First-principles data

## CuAlSeTe (space group Cc)
DFT-r2SCAN results
volume: 24.4 Å³/atom

## lithium chloride (space group P4_2/mnm, no. 136)
DFT-HSE06 results
volume: 21.5 Å³/atom
observed: LiCl (Fm-3m): volume = 17.00 Å³/atom (diffraction)

## Zr8AlIn3 (space group Imm2)
N12 results
volume: 21.5 Å³/atom

## LaRu (space group P6_3/mmc, no. 194)
PET-MAD-S 1.6 (machine-learned potential) results
volume: 25.2 Å³/atom

## CdMgPb2Se6Sn2 (space group C2, no. 5)
DFT-HSE06 results
volume: 26.3 Å³/atom

## AsCaO8PZr (space group Cm, no. 8)
r²SCAN+rVV10 results
volume: 13.4 Å³/atom

## In2ScSe4 (space group R-3m, no. 166)
DFT (LDA) results
volume: 26.4 Å³/atom

## CaO8SrY4 (space group Amm2, no. 38)
DFT (LDA) results
volume: 13.8 Å³/atom

## Al3InAsSb3 (space group Cm)
OFR2 results
volume: 28.6 Å³/atom

## SiTaTi (space group P4/mbm, no. 127)
BEEF-vdW results
volume: 15.8 Å³/atom

## lithium orthoniobate (space group I4/mmm, no. 139)
DFT-HSE06 results
volume: 8.9 Å³/atom
observed: Li3NbO4 (C2/m): volume = 9.48 Å³/atom (300 K, diffraction)

## Hf3NSi (space group Cmcm, no. 63)
DFT-PBEsol results
volume: 15.5 Å³/atom

## Rh5SrY4 (space group P4/mmm, no. 123)
MACE-MPA-0 (machine-learned potential) results
volume: 21.0 Å³/atom

## PtSTe (space group P21/m)
MACE-MPA-0 (machine-learned potential) results
remark: doubtful: it relaxed to a cell whose proportions differ from the given one's by over 8%
volume: 23.5 Å³/atom

## Pt2CuAl (space group Pmmm)
r²SCAN+SOC results
volume: 13.7 Å³/atom

## AgPb4 (space group Ccce, no. 68)
DFT-PBEsol results
volume: 28.1 Å³/atom